{"formula": "Li-Pd compound LiPd", "sg": "P-6m2, no. 187", "xc": "GGA-PBEsol", "density of states within about 0.2 eV of the Fermi energy [states/eV per atom]": 0.324, "average Fermi velocity [10⁵ m/s]": 7.491, "Voigt–Reuss–Hill shear modulus [GPa]": 38.76, "Young's modulus E in the Hill approximation [GPa]": 102.1, "C11 [GPa]": 189.0, "C12 [GPa]": 91.91}
{"formula": "TaAlN2", "sg": "P3m1", "xc": "LDA", "density of states within about 0.2 eV of the Fermi energy [states/eV per atom]": 0.491, "average Fermi velocity [10⁵ m/s]": 3.177}
{"formula": "fluorite-type LuH2", "sg": "Fm-3m", "case": "+0.75% biaxial strain in the (001) plane", "xc": "GGA-PBEsol", "density of states within about 0.2 eV of the Fermi energy [states/eV per atom]": 0.193, "average Fermi velocity [10⁵ m/s]": 7.178, "Drude ħω_p (rms average over x, y and z) [eV]": 5.111, "free-carrier plasma energy in the ab plane [eV]": 5.118, "ωp ∥ c [eV]": 5.096, "product of resistivity and electron mean free path, averaged over directions [10⁻¹⁶ Ω m²]": 13.81}
{"formula": "zirconium titanium nitride (ZrTiN2)", "sg": "P-6m2, no. 187", "xc": "MACE-MPA-0 (machine-learned potential)", "lowest optical phonon frequency at Γ (imaginary shown as negative) [1/cm]": 190.1}
{"formula": "B2 PdCu", "sg": "Pm-3m", "xc": "r²SCAN", "ρ(300 K) [μΩ·cm]": 3.7, "experimental value": "resistivity = 5.48 μΩ cm (polycrystal, 295 K, resistometry)"}
{"formula": "TiMo3", "sg": "P4/mmm", "xc": "GGA-PBEsol", "C13 [GPa]": 157.1, "C33 [GPa]": 396.6, "C44 [GPa]": 63.50, "Drude ħω_p (rms average over x, y and z) [eV]": 7.631, "free-carrier plasma energy in the ab plane [eV]": 7.570, "ωp ∥ c [eV]": 7.753}
{"formula": "body-centered cubic tantalum", "case": "at a pressure of 8 GPa", "xc": "GGA-PBEsol", "density of states within about 0.2 eV of the Fermi energy [states/eV per atom]": 1.255, "average Fermi velocity [10⁵ m/s]": 6.398}
{"formula": "marcasite-type RuAs2", "sg": "Pnnm", "case": "at 2 GPa", "xc": "GGA-PBEsol", "largest As–ligand distance in the first coordination shell [angstrom]": 2.487, "ΔV/V0 [%]": -1.144}
{"formula": "Cu-Y compound CuY", "sg": "Pm-3m, no. 221", "xc": "r²SCAN", "λ": 0.404, "electronic mean free path ℓ at 300 K [nm]": 6.560}
{"formula": "rock salt hafnium nitride", "case": "+1.6% strain applied along the [110] axis", "xc": "PET-OMat-S (machine-learned potential)", "lowest optical phonon frequency at Γ (imaginary shown as negative) [1/cm]": 465.4}
{"formula": "Cu2As", "sg": "P4/nmm", "xc": "PET-OMAD-S (machine-learned potential)", "remark": "without LO-TO splitting", "highest optical phonon frequency at Γ [1/cm]": 234}
{"formula": "AlB2-type scandium diboride", "case": "at a pressure of 5 GPa", "xc": "r²SCAN", "density of states within about 0.2 eV of the Fermi energy [states/eV per atom]": 0.276, "average Fermi velocity [10⁵ m/s]": 6.388}